crystal; space group; system; functional; remark; result; measured
Cr3Si-type Nb3Sb; -; -; PET-OMat-S (machine-learned potential); -; "G_Hill 52.69 GPa; Young's modulus (Voigt–Reuss–Hill average) 141.8 GPa; elastic tensor component C11 237.0 GPa; elastic tensor component C12 111.9 GPa; elastic tensor component C44 46.97 GPa; Hill-averaged Poisson ratio 0.346"; -
Al5P2As2Sb; Imm2, orthorhombic; P-site Si (site 1 of 2), 1 in 6; r2SCAN; doubtful: the moment doesn't fit the electron count, so bands are partly filled on this k-mesh; "total spin moment ms of the cell 0.500 μ_B; largest local magnetic moment (spin contribution) 0.065 μ_B"; -
bcc iron(111); Im-3m, cubic; 8.9 Å film; WC; -; "density of states within about 0.2 eV of the Fermi energy 1.267 states/eV per atom; spin polarization near EF 15.85 %; largest local magnetic moment (spin contribution) 2.630 μ_B"; -
Hf3Ge2; P4/mbm, tetragonal; Ge-site Sn, 1 in 12; PBE; doubtful: it includes the strain energy of another functional's geometry; ΔE_sub 1.23 eV; -
beta-antimony(III,V) oxide(100); -; 8.7 Å film; r2SCAN; -; theoretical energy band gap 0.00 eV; bulk SbO2 (Pna21): band gap 3.26 eV (powder, UV-vis absorption at room temperature)
W2SSe2Te; P3m1, trigonal; Se-site P (site 2 of 2), 12.5% P; r²SCAN+D3(BJ); -; "length of lattice vector a 3.324 angstrom; c 13.00 angstrom; average distance from the dopant site to its 3 nearest neighbors 2.372 angstrom; ΔV/V (per-atom volumes) -0.935 %"; -
ScInGa2O6; R3; Hg substituting for In, 1 in 4; RPBE; -; "theoretical widest DOS gap near the Fermi level EF 2.314 eV; theoretical gap between the highest occupied and lowest unoccupied levels 0.000 eV"; -
WTiO4(010); Cmmm, orthorhombic; 3.5 Å film; vdW-DF-C09; -; workfunction 4.59 eV; -
Sc8InGaAl2N12; P-1; -; r2SCAN; -; formation energy -1.64 eV/atom; -
SnPtS4; P2/m; neutral S interstitial, 24-atom cell; HSE06; -; "theoretical widest DOS gap near the Fermi level EF 0.797 eV; theoretical gap between the highest occupied and lowest unoccupied levels 0.797 eV"; -
Mn3Ni6InGa2(10-10); P-3m1, trigonal; 10.8 Å film; PBE; -; surface energy per unit area 1.67 J/m^2; -
Ti2CN; Imm2; O substituting for N, 25% O; LDA; -; density of states within about 0.4 eV of the Fermi energy 0.640 states/eV per atom; -